crystal  symmetry  case  expt.  functional  remark  result
Pd3Se4  Fd-3m  -  -  r2SCAN  -  calculated band gap 0.00 eV
Ti3B2O  C2/m  -  -  PBEsol+DMFT  -  calculated band gap 0.00 eV
MgAlInSnO6  R3  -  -  MVS  doubtful  hole mass (harmonic mean over directions) 1.773 m_e
B2 PdMn  -  -1.2% equibiaxial strain in (001)  unstrained PdMn (CuAuI type, P4/mmm): ordered moment = 4.4 μB (for Mn, 298 K, neutron diffraction)  PBEsol  not the ground state  density of states within about 0.2 eV of the Fermi level 0.561 states/eV per atom; mean Fermi velocity 4.874 10⁵ m/s; spin polarisation near the Fermi level -54.49 %; largest spin moment on one atom 3.881 μB; magnetocrystalline anisotropy (positive for an easy axis) -0.041 meV/atom; magnetocrystalline anisotropy per volume (positive for an easy axis) -0.458 MJ/m³
CuMg7O8  R-3m  -  -  LDA  -  density of states within about 0.4 eV of the Fermi level 0.175 states/eV per atom; spin polarisation near the Fermi level -82.00 %; largest spin moment on one atom 0.581 μB
HfAg5  P4/mmm  -  -  MACE-MPA-0 (machine-learned potential)  -  shear modulus (Hill average) 21.62 GPa; Young's modulus (Hill average) 59.89 GPa; elastic constant C11 110.1 GPa; elastic constant C12 61.48 GPa; elastic constant C13 87.40 GPa; elastic constant C33 100.2 GPa
Bi  Pnma  -  Bi (R-3m): volume = 34.99 Å³/atom (4 K, diffraction)  PBEsol  -  volume 33.2 Å³ per atom
L12 Ni3Pt  Pm-3m  -1.5% uniaxial strain parallel to [110]  unstrained Ni3Pt (Cu3Au type, Pm-3m): saturation moment per atom = 0.415 μB (0 K, ordered state)  r2SCAN  -  net magnetic moment 0.70 μB per atom
Ga2AlHf6N3  C2/m  -  -  r2SCAN  -  formation energy -1.14 eV per atom
Re2W2S5Te3  P3m1  -  -  LDA  doubtful: it includes the strain energy of another functional's geometry  formation energy -0.48 eV per atom
Hf2NbSiC4  P3m1  -  -  HSE06  -  density of states within about 0.2 eV of the Fermi level 0.372 states/eV per atom
AgSnGaF6  P3  -  -  DD-RSH-CAM  -  calculated band gap 6.67 eV
AuAgNi6  P4/mmm  spin-paired calculation  -  r2SCAN  -  density of states within about 0.2 eV of the Fermi level 2.228 states/eV per atom; energy relative to the ferromagnetic start 84.90 meV per Ni atom
B35 FeGe  -  +3% uniaxial strain parallel to [0001]  unstrained FeGe (P213): volume = 12.89 Å³/atom (diffraction)  MACE-MPA-0 (machine-learned potential)  -  volume 14.5 Å³ per atom
BiAuO2  P6_3/mmc  -  -  r2SCAN  -  volume 18.5 Å³ per atom
Rh3W  I4/mmm  -  -  PBEsol  -  lowest optical phonon at the zone centre (negative if imaginary) 106.7 cm⁻¹